Simulation summary

monoclinic K4InBrCl4 in Cm, no. 8 by DFT (PBEsol) => cell volume per atom 31.2 Å3/atom
CoPt4 in I4/mmm, spins alternating (110) planes by DFT (PBEsol) => cell volume per atom 14.1 Å3/atom
ZnMn2CrO6 in R3, +0.75% biaxial strain in the (0001) plane by r2SCAN meta-GGA => cell volume per atom 9.8 Å3/atom
rhombohedral Hg7S2Te5 in R3m, no. 160, 1.5 GPa by DFT (PBEsol) => cell volume per atom 30.9 Å3/atom
Cs3H2F in P-3m1 by r2SCAN meta-GGA => cell volume per atom 30.4 Å3/atom
Nb2MnFeIr2Al2 in P-4m2 by MACE-MPA-0 (machine-learned potential) => cell volume per atom 14.3 Å3/atom
trigonal Ru3Ir2Co5 in P3m1, no. 156 by DFT (PBEsol) => cell volume per atom 12.2 Å3/atom
monoclinic Ta2V4FeIr in Pm, no. 6, [010] axis strained uniaxially by -0.5% by PET-OMat-S (machine-learned potential) => cell volume per atom 14.4 Å3/atom
orthorhombic TiNb2MoS8 in Imm2, no. 44, 1 GPa by r2SCAN+D3(BJ) => cell volume per atom 18.6 Å3/atom
rhombohedral Cd3HgZn4Se8 in R3m, no. 160 by DFT (PBEsol) => cell volume per atom 25.3 Å3/atom
tetragonal PdCoIn4 in P4/mmm, no. 123 by r2SCAN meta-GGA => cell volume per atom 20.5 Å3/atom
orthorhombic ZrNiSi2 in Pmn21, no. 31 by DFT (PBEsol) => cell volume per atom 14.0 Å3/atom
tetragonal PtNi3 in I4/mmm, no. 139, FM spin arrangement by DFT (PBEsol) => cell volume per atom 11.6 Å3/atom
V3FeCo4 in I4/mmm by DFT (PBEsol) => cell volume per atom 10.9 Å3/atom
monoclinic CBr3F3Ge in C2/m, no. 12, 4 GPa by PET-OMat-S+D3(BJ) (machine-learned potential) => cell volume per atom 19.5 Å3/atom
rhombohedral Y4Zn3In in R-3m, no. 166, (11-20)-plane biaxial strain: -1% by SevenNet-l3i5 (machine-learned potential) => cell volume per atom 23.8 Å3/atom
tetragonal Sc5RuAu4 in P4/mmm, no. 123 by DFT (PBEsol) => cell volume per atom 18.2 Å3/atom
TaWRh4Ni2 in Amm2 by DFT (PBEsol) => cell volume per atom 13.3 Å3/atom
monoclinic Pt3AgCu4 in P2/m, no. 10 by EAM (force field) => cell volume per atom 13.1 Å3/atom
tetragonal La2W in I4/mmm, no. 139 by DFT (PBEsol) => cell volume per atom 27.7 Å3/atom
AgAlO2 in Pna21 by PET-MAD-S 1.6+D3(BJ) (machine-learned potential) => cell volume per atom 12.6 Å3/atom [observed: volume 12.73 Å³/atom (diffraction)]
tetragonal TiLi in P4/nmm, no. 129 by PET-MAD-S 1.6 (machine-learned potential) => cell volume per atom 18.6 Å3/atom
orthorhombic ordered In0.25Al0.75As in Amm2, no. 38 by PET-OMat-S+D3(BJ) (machine-learned potential) => cell volume per atom 24.1 Å3/atom
SrMg2InGe in I4mm, at 4.5 GPa by DFT (PBEsol) => cell volume per atom 23.0 Å3/atom